Computed values

We ran EAM (force field) on Ti2MoNi (P4/mmm) and found that its isotropic shear modulus μ (Hill approximation) is 59.96 GPa, its isotropic Young's modulus in the Voigt–Reuss–Hill (VRH) scheme is 157.3 GPa, its stiffness matrix element C11 is 199.7 GPa, its stiffness matrix element C12 is 112.6 GPa, its stiffness matrix element C13 is 117.7 GPa and its stiffness matrix element C33 is 164.9 GPa.
We ran optB88-vdW on Au3Ag2In (P-6m2) and found that its V/N is 19.0 Å³ per atom.
When ScPt2In (P4/mmm, no. 123) is calculated with HSE06, the N(E) within ~0.2 eV of E_F is 0.321 states/eV per atom, the isotropic shear modulus μ (Hill approximation) is 55.04 GPa, the isotropic Young's modulus in the Voigt–Reuss–Hill (VRH) scheme is 147.5 GPa, the stiffness matrix element C11 is 198.2 GPa, the stiffness matrix element C12 is 151.9 GPa and the stiffness matrix element C13 is 108.8 GPa.
When Ti3Ta3Al2C4 (P3m1, no. 156) is calculated with r²SCAN, the lattice parameter a is 3.082 Å, the unit-cell parameter c is 18.74 Å, the density ρ is 8.491 g/cm³ and the mean NN distance is 2.259 Å.
When YScCS (P63mc) is calculated with PBEsol, the formation energy per atom is -1.35 eV per atom.
When Ga4NAs2Sb (I-4, no. 82) is calculated with SevenNet-l3i5+D3(BJ) (machine-learned potential) (remark: without LO-TO splitting), the highest optical phonon frequency at Γ is 270 cm^-1.
When Rh3Ge2 (P-3m1, no. 164) is calculated with HSE06, the N(E) within ~0.2 eV of E_F is 0.226 states/eV per atom.
Experiment gives CuSbS2 (orthorhombic chalcostibite, Pnma) a = 6.021, b = 3.802, c = 14.501 Å (powder XRD, on the paper's own axes). Experiment gives unstrained CuSbS2 (chalcostibite, Pnma) a density of 4.95 g/cm³. When chalcostibite copper antimony disulfide (+3% uniaxial strain parallel to [100]) is calculated with r²SCAN, the lattice parameter a is 6.265 Å, the lattice constant b is 3.776 Å, the unit-cell parameter c is 14.45 Å, the density ρ is 4.846 g/cm³, the mean NN distance is 2.338 Å and the shortest Cu–neighbor distance in the first coordination shell is 2.293 Å.